Calculated properties

We ran PET-MAD-S 1.6 (machine-learned potential) on K2BiSbTe4 [C2/m, No. 12] (remark: without LO-TO splitting) and found that its ω_max(Γ) is 137 cm⁻¹.
When In6PAs5 [P3m1, No. 156] (+2.4% biaxial strain in the (0001) plane, other dimensions held) is calculated with r²SCAN (remark: without LO-TO splitting), the ω_max(Γ) is 302 cm⁻¹.
When epsilon-CoSi (-3% biaxial strain in the (001) plane, other dimensions held) is calculated with PET-MAD-S 1.6 (machine-learned potential) (remark: without LO-TO splitting), the ω_max(Γ) is 495 cm⁻¹. Experimentally, unstrained CoSi (B20 cubic, P213) has a highest zone-centre phonon of 423.4 cm⁻¹ (single crystal, 40 K, inelastic neutron scattering).
When the hafnium nickel silicide HfNiSi [F-43m, No. 216] (at 4 GPa) is calculated with PET-OMat-S+D3(BJ) (machine-learned potential) (remark: without LO-TO splitting), the ω_max(Γ) is 332 cm⁻¹.
We ran PET-OMAD-S (machine-learned potential) on In3GaAl2Sb6 [P3m1] (remark: without LO-TO splitting) and found that its ω_max(Γ) is 315 cm⁻¹.
When SiGe [R-3m] is calculated with GFN1-xTB (tight binding) (remark: without LO-TO splitting), the ω_max(Γ) is 435 cm⁻¹. Experimentally, Si0.5Ge0.5 (diamond-type random alloy, Fd-3m) has a highest zone-centre phonon of 490 cm⁻¹ (film, 300 K, Raman scattering).
When a nanosheet of indium selenide InSe is calculated with r²SCAN+D4+SOC (remark: without LO-TO splitting), the ω_max(Γ) is 229 cm⁻¹.
We ran MACE-MPA-0 (machine-learned potential) on Na2Li2OSe [R-3m, No. 166] (remark: without LO-TO splitting) and found that its ω_max(Γ) is 406 cm⁻¹.
When Li2MgTl [Fm-3m] is calculated with GGA-PBE (remark: without LO-TO splitting), the ω_max(Γ) is 306 cm⁻¹.
When zinc-blende FeN [F-43m, No. 216] (+0.8% uniaxial strain along [110]) is calculated with GGA-PBEsol (remark: without LO-TO splitting), the ω_max(Γ) is 649 cm⁻¹.
We ran MACE-MPA-0 (machine-learned potential) on NaLiCu2Se2 [P4mm] (-3% uniaxial strain along [001]) (remark: without LO-TO splitting) and found that its ω_max(Γ) is 205 cm⁻¹.
When the cesium potassium molybdenum fluoride CsKMoF6 [F-43m, No. 216] is calculated with PET-OMat-S (machine-learned potential) (remark: without LO-TO splitting), the ω_max(Γ) is 559 cm⁻¹.
We ran MACE-MPA-0 (machine-learned potential) on tetragonal SrTiO3 [I4/mcm, No. 140] (remark: without LO-TO splitting) and found that its ω_max(Γ) is 801 cm⁻¹. Experiment gives SrTiO3 (cubic perovskite, Pm-3m) a highest zone-centre phonon of 546 cm⁻¹ (earlier experimental reports).
We ran SevenNet-l3i5 (machine-learned potential) on the lead zirconium hafnium oxide Pb2ZrHfO6 [Cm, No. 8] (remark: without LO-TO splitting) and found that its ω_max(Γ) is 683 cm⁻¹.
We ran DFT-LDA on AlGa3P4 [P-43m] (on the lattice of AlIn3P4) (remark: without LO-TO splitting) and found that its ω_max(Γ) is 344 cm⁻¹.
When a nanosheet of hafnium selenide HfSe2 (+0.8% biaxial strain in its plane) is calculated with GGA-PBEsol (remark: without LO-TO splitting), the ω_max(Γ) is 223 cm⁻¹.
We ran Stillinger-Weber (force field) on the cadmium mercury zinc sulfide CdHgZn2S4 [P3m1, No. 156] (remark: without LO-TO splitting) and found that its ω_max(Γ) is 449 cm⁻¹.
We ran SevenNet-0 (machine-learned potential) on Ga3PAs2 [P3m1, No. 156] (-0.75% biaxial strain in the (0001) plane) (remark: without LO-TO splitting) and found that its ω_max(Γ) is 342 cm⁻¹.
We ran PET-OMat-S (machine-learned potential) on Pb4SSe3 [P4/mmm, No. 123] (-4.5% uniaxial strain along [001], other dimensions held) (remark: without LO-TO splitting) and found that its ω_max(Γ) is 218 cm⁻¹.
When antifluorite Mg2Pb (+1.5% biaxial strain in the (001) plane) is calculated with GGA-PBE (remark: without LO-TO splitting), the ω_max(Γ) is 198 cm⁻¹.
We ran SevenNet-0 (machine-learned potential) on Li2ZnSnS4 [I-4] (remark: without LO-TO splitting) and found that its ω_max(Γ) is 320 cm⁻¹.
We ran GGA-PBE on Mg2HgSeTe2 [I-4m2, No. 119] (remark: without LO-TO splitting) and found that its ω_max(Γ) is 285 cm⁻¹.
We ran GGA-PBE on the aluminum oxide Al2O3 [R3m, No. 160] (-1% biaxial strain in the (0001) plane) (remark: without LO-TO splitting) and found that its ω_max(Γ) is 862 cm⁻¹. Experiment gives unstrained Al2O3 (corundum, R-3c) a highest zone-centre phonon of 751 cm⁻¹ (ceramic, Raman backscattering).
When BaCaHf2O6 [P4/mmm] is calculated with GGA-PBE (remark: without LO-TO splitting), the ω_max(Γ) is 788 cm⁻¹.